We ran MACE-MPA-0 (machine-learned potential) on Hg2Zn2S3Te [P3m1] and found that its lowest optical phonon frequency at Γ (imaginary shown as negative) is 20.37 cm⁻¹. When MgZn2F6 [P-31m] (at p = 16 GPa) is calculated with DFT (PBEsol) (remark: without LO-TO splitting), the highest-frequency Γ mode without LO–TO splitting is 560 cm⁻¹. When In2Ga2N3As [P3m1] is calculated with OFR2, the average DOS within approximately ±0.2 eV of the Fermi level is 0.086 states/eV per atom. When ScInAlN3 [P3m1] (-2.25% uniaxial deformation along [1-100], cell otherwise fixed) is calculated with DFT (r2SCAN), the mean NN distance is 2.141 angstrom, the shortest Al–neighbor distance in the first coordination shell is 2.065 angstrom and the longest Al–neighbour distance in the first coordination sphere is 2.129 angstrom. We ran PET-OMat-S (machine-learned potential) on Tl2BiAsTe4 [P2/m] and found that its K0 is 28 GPa. We ran PET-OMat-S (machine-learned potential) on Sn3PbSe2Te2 [Fmm2] and found that its largest normal-mode wavenumber at the simulation cell's Brillouin-zone center is 114.2 cm⁻¹ and its formation energy referenced to the Pmm2 phases of Pb2SeTe and Sn2SeTe is 4.553 meV/atom. We ran MACE-MPA-0 (machine-learned potential) on WC-type NbN [P-6m2] and found that its volume per atom is 11 Å3/atom. Experimentally, it has a volume of 10.44 Å³/atom (diffraction). We ran DFT (r2SCAN) on Sn4SSe3 [R-3m] (-2.4% uniaxial strain along [1-100]) and found that its volume per atom is 26 Å3/atom.